First-principles data

| formula | symmetry | case | theory | remark | atomic volume [Å³ per atom] | expt. |
|---|---|---|---|---|---|---|
| Sn2TaSe4Te2 | C2/m, No. 12 | - | r2SCAN | - | 29.6 | - |
| Hf3Sb2 | R-3m, No. 166 | - | MACE-MPA-0 (machine-learned potential) | - | 24.2 | - |
| HfSe2 | I-42d | - | PET-MAD-S 1.6+D3(BJ) (machine-learned potential) | - | 31.6 | - |
| CaAl4As4Se | R3m | - | PET-OMat-S (machine-learned potential) | - | 25.5 | - |
| SrInClBr2 | P21/m | - | MACE-MPA-0 (machine-learned potential) | - | 37.0 | - |
| Ba3P2 | P-3m1 | - | BEEF-vdW | - | 36.4 | - |
| Mg4CuZn | I422 | - | HSE12 | - | 19.1 | - |
| Na2BaSnCl6 | R3, No. 146 | - | r²SCAN+rVV10 | - | 28.0 | - |
| Cs3RbAu2P2 | Pm, No. 6 | - | OFR2 | - | 32.8 | - |
| NaSbSe3 | C2/m, No. 12 | - | r2SCAN | - | 30.2 | - |
| Na2MnSnS4 | I-4 | - | r²SCAN+rVV10 | doubtful: it relaxed to a cell whose proportions differ from the given one's by over 8% | 24.6 | - |
| MgY3Ga2 | P4/mmm, No. 123 | - | MS-B86bl | - | 24.4 | - |
| Sr2Pd3Ge | R-3m | - | vdW-DF-cx | - | 20.0 | - |
| MgCd2O3 | P3m1, No. 156 | - | PBEsol | - | 14.8 | - |
| MgHgBeS3 | Imm2, No. 44 | -1.5% isotropic strain within the (001) plane | HSEsol+SOC | - | 19.7 | - |
| ScAl2BN4 | Pm, No. 6 | - | r2SCAN | - | 10.2 | - |
| Rb2MoCl4Br2 | I4/mmm, No. 139 | - | HISS | - | 31.0 | - |
| AcRhH6 | R-3m | -2% biaxial strain in the (0001) plane | sX-LDA | - | 9.4 | - |
| Ca3Al2Se6 | R3 | - | PBEsol | - | 27.7 | - |
| Rb2Au2SeTe | Amm2, No. 38 | - | r²SCAN+D3(BJ)-ATM+SOC | - | 34.6 | - |
| Mg3ZnSi2S8 | R-3m, No. 166 | - | PET-OMat-S (machine-learned potential) | - | 18.9 | - |
| SrCaMo2O8 | I-4 | - | r2SCAN | - | 13.8 | - |
| GaAl2PAs2 | Imm2, No. 44 | - | PET-OMAD-S (machine-learned potential) | - | 22.0 | - |
| BaRh2GeP | Fmm2, No. 42 | - | PET-OMAD-S (machine-learned potential) | - | 20.1 | - |
| CaCd2P2 | P-3m1, No. 164 | - | PET-MAD-S 1.6+D3(BJ) (machine-learned potential) | - | 21.9 | volume 22.28 Å³/atom (diffraction) |
| InCu | P6_3/mmc, No. 194 | under 10 GPa pressure | r2SCAN | - | 16.9 | - |
| Hf3CN2 | P-3m1, No. 164 | - | PET-OMAD-S (machine-learned potential) | - | 11.7 | - |
| rhombohedral BaTiO3 | R3m, No. 160 | under 5 GPa pressure | r2SCAN | - | 12.5 | BaTiO3 (R3m) at ambient pressure: volume 12.83 Å³/atom (diffraction) |
| CoCuIn3 | P3m1 | +1% biaxial strain in the (11-20) plane | r2SCAN | - | 18.3 | - |
| GeSi2C2Sn | I-4m2, No. 119 | - | OFR2 | - | 15.4 | - |
| Hf4GaGe | I422, No. 97 | - | BEEF-vdW | - | 19.6 | - |
| Ga2Al2N3P | P3m1, No. 156 | under uniaxial strain of +0.8% in the [1-100] direction | PET-OMat-S (machine-learned potential) | - | 13.1 | - |